DFT results

According to r²SCAN+rVV10, KLaZr2O6 in I-42m (+2.4% biaxial strain in the (001) plane, other dimensions held) has an electron effective mass m* of 1.49 m₀.
According to LDA, rhombohedral AlBN2 in R3m ((0001)-plane biaxial strain: +2%) has an electron effective mass m* of 0.41 m₀.
At the r2SCAN level, cubic sodium potassium aluminum fluoride Na2KAlF6 in Fm-3m (lattice parameters set to Na2KScF6 values) shows a calculated bandgap of 5.7 eV.
According to r2SCAN, hexagonal aluminum vanadium nitride Al3V3N8 in P-6 (remark: doubtful: it includes the strain energy of another functional's geometry) has an E_f of -1.1 eV/atom.
According to PBEsol, cubic strontium cobalt molybdenum oxide Sr2CoMoO6 in Fm-3m (external pressure of 2 GPa) (remark: doubtful) has a magnetization M of 0.3 μB/atom.
At the GFN1-xTB (tight binding) level, tetragonal tungsten(VI) sulfide in P4/nmm (remark: doubtful: it relaxed to a cell whose proportions differ from the given one's by over 8%) shows a V/N of 27 A^3/atom.
At the PBEsol level, orthorhombic gallium scandium antimonide Ga3Sc2Sb5 in Imm2 shows an electron effective mass m* of 0.48 m₀.
At the PBE level, In2GaAlO6 in P-6m2 shows a V/N of 12 A^3/atom.
At the PBE level, tetragonal hafnium zirconium sulfide HfZr3S8 in P-42m (remark: doubtful) shows a hole eff. mass (directional harmonic avg.) of 0.756 m₀.
According to r2SCAN, tetragonal bismuth vanadium tetraoxide in P4/nbm (ε_[100] = +1.6%, uniaxial) has a V/N of 13 A^3/atom. When unstrained BiVO4 (Pbcn) is measured, the volume is 13.51 Å³/atom (diffraction).
According to PBEsol, tetragonal magnesium ditantalate in P42/mnm (ε_[001] = -0.8%, uniaxial) (remark: doubtful: the k-points may have missed a band edge, or a crossing of bands) has an electron effective mass m* of 1.31 m₀.
According to r2SCAN, tetragonal gold thallium telluride AuTlTe2 in I-4m2 has a V/N of 31 A^3/atom.
According to PBE, rhombohedral GeO6SnZn2 in R3 (+3% (10-10) biaxial strain, out-of-plane dimension fixed) has a mean nearest-neighbour (NN) spacing of 1.999 Å, a shortest O–neighbor distance in the first coordination shell of 1.939 Å and a distance from O to its farthest first-shell neighbor of 2.369 Å.
According to LDA, Cs2TeCl6 in Fm-3m (on the lattice of Rb2TeCl6) (remark: without LO-TO splitting) has a maximum zone-center phonon frequency (no LO-TO splitting) of 293 1/cm. When unstrained Cs2TeCl6 (Fm-3m) is measured, the highest zone-centre phonon is 289 cm⁻¹ (single crystal, Raman).
According to EAM (force field), CoPt2Ni in Cmmm (remark: not the ground state) has a V/N of 13 A^3/atom.
According to SevenNet-0 (machine-learned potential), rhombohedral lithium vanadium oxide Li8VO6 in R-3 (+2% (0001) biaxial strain, out-of-plane dimension fixed) has a total energy per atom referenced to zero strain of 4.614 meV atom⁻¹ and an average in-plane normal stress (+ tensile, − compressive) of 4.182 GPa.
At the PBEsol level, Nb6CoCu in Pm-3 (on the lattice of Mo6CoCu) shows a mean nearest-neighbour (NN) spacing of 2.465 Å and an average of the 14 shortest interatomic distances from the Nb site of 2.814 Å.
According to PBEsol, a free-standing 2D crystal of S2SeSn4Te (lattice parameters set to Ge4S2SeTe values) (remark: doubtful) has an electron affinity (EA) of 3.4 eV.
According to PBEsol, cubic YNb intermetallic in Pm-3m has an electronic DOS in a window of about ±0.2 eV centered on the Fermi energy of 1.813 states/eV per atom, a mean magnitude of the group velocity on the Fermi surface of 3.850 10⁵ m/s and a relative total energy (Cm phase taken as zero) of 281.5 meV atom⁻¹.
At the r2SCAN level, rhombohedral Li4AgCuBi2 intermetallic in R3m shows a calculated bandgap of 0.0 eV.
According to PBE, a sheet of ZrS2 (on the lattice of SnS2) has an electron affinity (EA) of 5.3 eV.
According to r2SCAN, monoclinic Hf5Nb3 intermetallic in Pm has a calculated bandgap of 0.0 eV.
According to LDA, Fe3Co2Pd2 in R3m (-1.2% uniaxial strain along [0001]) has a V/N of 12 A^3/atom.
According to PBEsol, orthorhombic GeSiV in F222 (lattice parameters set to TiGeSi values) has an electronic DOS in a window of about ±0.2 eV centered on the Fermi energy of 0.753 states/eV per atom.
At the SevenNet-0 (machine-learned potential) level, monoclinic CdO7PbSi2 in C2 shows a lowest optical phonon frequency at Γ (imaginary shown as negative) of 52.23 1/cm.
At the PBE level, GeSiO4 in Cmmm (-2% uniaxial strain along [100]) shows a lowest optical phonon frequency at Γ (imaginary shown as negative) of 178.9 1/cm and a one-third of the trace of the high-frequency dielectric tensor of 3.923.
At the PBE+D3(BJ) level, trigonal Mo2SSe2Te in P3m1 shows a unit-cell parameter a of 3.298 Å, a unit-cell edge length c of 12.79 Å, a density of 7.024 g/cm^3, a mean nearest-neighbour (NN) spacing of 2.521 Å, a shortest Te–neighbor distance in the first coordination shell of 2.708 Å and a distance from Te to its farthest first-shell neighbor of 2.708 Å.
According to PBEsol, monoclinic GeO8Si2W in Pm (remark: doubtful: it includes the strain energy of another functional's geometry) has an E_f of -2.2 eV/atom.
At the PBE level, beta-quartz silicon(IV) oxide ((0001)-plane biaxial strain: +4.5%) shows an out-of-plane strain normal to (0001) of -5.588 %.
According to PBE, rhombohedral gold gallium selenide AuGaSe2 in R3m has a lowest optical phonon frequency at Γ (imaginary shown as negative) of 34.09 1/cm.
At the r2SCAN level, orthorhombic Al6AsP5 in C222 shows a V/N of 21 A^3/atom.
According to revPBE, hexagonal platinum silicide Pt2Si3 in P63/mmc ((0001)-plane biaxial strain: -2.25%) has an electronic DOS in a window of about ±0.2 eV centered on the Fermi energy of 0.306 states/eV per atom, a total energy per atom referenced to zero strain of 16.39 meV atom⁻¹ and an average in-plane normal stress (+ tensile, − compressive) of -7.231 GPa.